formula & symmetry & case & method & bulk modulus B [GPa] & observed \\
\hline
tetragonal CaAl2ZrO6 & P4/mmm & - & MACE-MPA-0+D3(BJ) (machine-learned potential) & 200 & - \\
Na2SnMoO6 & R-3 & - & GGA-PBE & 127 & - \\
tetragonal ordered GeSe0.5Te0.5 & P4/mmm & P = 1.5 GPa & GGA-PBEsol & 66 & GeSe0.5Te0.5 (alloy, R3m) at ambient pressure: bulk modulus = 43 GPa (synchrotron powder XRD in a diamond anvil cell) \\
tetragonal Sc2BAlN4 & P4/mmm & - & GGA-PBEsol & 206 & - \\
hexagonal ScNbAs2 & P-6m2 & - & SevenNet-0+D3(BJ) (machine-learned potential) & 115 & - \\
zinc aluminate spinel & - & - & SevenNet-0 (machine-learned potential) & 186 & bulk modulus = 201.7 GPa (normal spinel, high-pressure powder X-ray diffraction) \\
B2 PtAl & Pm-3m & - & GGA-PBEsol & 200 & - \\
orthorhombic BaPbHf2O6 & Pmm2 & - & MACE-MPA-0+D3(BJ) (machine-learned potential) & 161 & - \\